Crystal & Space group & Case & Functional & Remark & Result & measured \\
\hline
Ruddlesden-Popper Sr2TiO4 & I4/mmm & +0.5% biaxial strain in the (110) plane & DFT (r2SCAN) & - & calculated band gap 2.4 eV & unstrained Sr2TiO4 (I4/mmm): band gap = 3.52 eV (powder, 295 K, diffuse reflectance) \\
TiBr$_2$ & R3m & using the TiCl$_2$ cell parameters & optB88-vdW & - & lowest optical phonon at the zone centre (negative if imaginary) 141.7 cm⁻¹ & - \\
Al$_4$CuIr$_2$Pt & P4mm & - & DFT-PBEsol & - & formation energy -0.8 eV/atom & - \\
Pt$_2$SSe & P$\bar{4}$m2 & -3% strain applied along the [110] axis & hybrid DFT (HSE06) & - & lowest optical phonon at the zone centre (negative if imaginary) 102.4 cm⁻¹ & - \\
LiC2HO2 & P-1 & +3% uniaxial strain along [100], other dimensions held & HISS & - & calculated smallest direct gap 5.313 eV & - \\
AlIrRuHf & F$\bar{4}$3m & - & PET-OMAD-S (machine-learned potential) & - & longitudinal speed of sound in a polycrystal 5.184 km/s; transverse speed of sound in a polycrystal 2.880 km/s; elastic Debye temperature 386.9 K & - \\
BaSrCuO2Se & I4/mmm & - & DFT-PBEsol & - & lowest optical phonon at the zone centre (negative if imaginary) 86.10 cm⁻¹ & - \\
AuAgLu$_2$Sr$_2$S$_6$ & Amm2 & - & DFT-PBEsol & - & volume 21 Å³/atom & - \\
MgGa2GeN4 & I-42m & - & DFT (LDA) & - & formation energy -0.8 eV/atom & - \\
V3Nb3Pt2 & R32 & - & DFT-PBEsol & - & lowest optical phonon at the zone centre (negative if imaginary) 77.40 cm⁻¹ & - \\
MnPtCo & Imm2 & - & DFT-PBEsol & doubtful; without LO-TO splitting & highest zone-center phonon frequency 244 cm-1 & - \\
KGe$_2$H$_3$O$_5$ & P1 & - & hybrid DFT (HSE06) & doubtful & mean electron effective mass 0.52 m_e & - \\